Computed values

Ag5S3 (P1)
functional: r2SCAN+rVV10
net spin moment: 0.00 μB/atom

ScAlO3 (Cmcm)
functional: r2SCAN meta-GGA
compression modulus: 233 GPa
experiment: ScAlO3 (Pnma): bulk modulus = 218 GPa (isothermal equation of state from diffraction to 5.2 GPa)

(201)-oriented ZrNiSi surface (Pnma), no spin
functional: r2SCAN meta-GGA
surface energy σ: 2.33 J m⁻²

MnZrF8 (Cmmm)
functional: r2SCAN meta-GGA
calculated minimum direct band gap: 1.70 eV

MgVMo3N6 (P-6c2)
functional: r2SCAN meta-GGA
net spin moment: 0.10 μB/atom

SrRu2O4 (I41/amd)
functional: r2SCAN meta-GGA
shear elastic modulus: 47 GPa
elastic modulus: 127 GPa

Bi2NiSiS6 (P-1)
functional: r2SCAN+rVV10
volume per atom: 24.1 Å³ per atom

(112)-oriented MgMn2B4 surface (Immm)
functional: r2SCAN meta-GGA
electron work function: 4.38 eV

NdTiTe3 (C2/m)
functional: r2SCAN+rVV10
E_f: -1.29 eV per atom

HfSn3O5 (P21/c)
functional: r2SCAN+rVV10
calculated minimum direct band gap: 1.15 eV

CaNb2S6 (P-1)
functional: r2SCAN meta-GGA
density: 3.31 g/cm^3
energy above the convex hull of competing phases: 92 meV per atom
atomization energy per atom: 4.91 eV per atom

AlPSe2S2 (P222)
functional: r2SCAN+rVV10
density: 2.86 g/cm^3
energy above the convex hull of competing phases: 35 meV per atom
atomization energy per atom: 3.69 eV per atom

KTiTe2 (Cm)
functional: r2SCAN+rVV10
density: 4.79 g/cm^3
energy above the convex hull of competing phases: 4 meV per atom
atomization energy per atom: 3.75 eV per atom

MgW2CoP4 (P21/m)
functional: r2SCAN+rVV10
calculated band-gap energy: 0.00 eV

MnAl2 (Fddd)
functional: the learned potential PET-OMATPES, at its own relaxed structure and not DFT's
volume V after geometry optimisation with a machine-learned force field: 14.01 Å³ per atom
formation energy from a machine learning potential at its own optimized geometries: -0.225 eV per atom
MLIP energy above competing phases (MLIP-relaxed structures): 67 meV per atom

MnCoGa (I-4m2)
functional: r2SCAN meta-GGA
E_f: 0.06 eV per atom

vanadium monoxide (VO) (P63/mmc), (10-10) face
functional: r2SCAN meta-GGA
surface energy σ: 1.84 J m⁻²

(20-1)-oriented distorted 1T-niobium ditelluride surface
functional: r2SCAN+rVV10
electron work function: 5.04 eV

MgAl2(CN2)4 (R-3m)
functional: HSE06 hybrid DFT
calculated band-gap energy: 3.25 eV

BeMnO2 (I-42d)
functional: r2SCAN+U
compression modulus: 164 GPa

CoFe3V2O10 (P21/c)
functional: r2SCAN+U
net spin moment: 0.00 μB/atom

Rb2Se2O7 (P1)
functional: AFQMC on cohesion (with the RPA's size correction)
cohesive energy from auxiliary-field quantum Monte Carlo: 3.60 eV per atom
correlation share of E_coh: 59 %

YAlSiTe (P3m1)
functional: r2SCAN+rVV10
calculated band-gap energy: 0.12 eV

BaPdSc2O6 (Cmcm)
functional: r2SCAN meta-GGA
calculated minimum direct band gap: 2.42 eV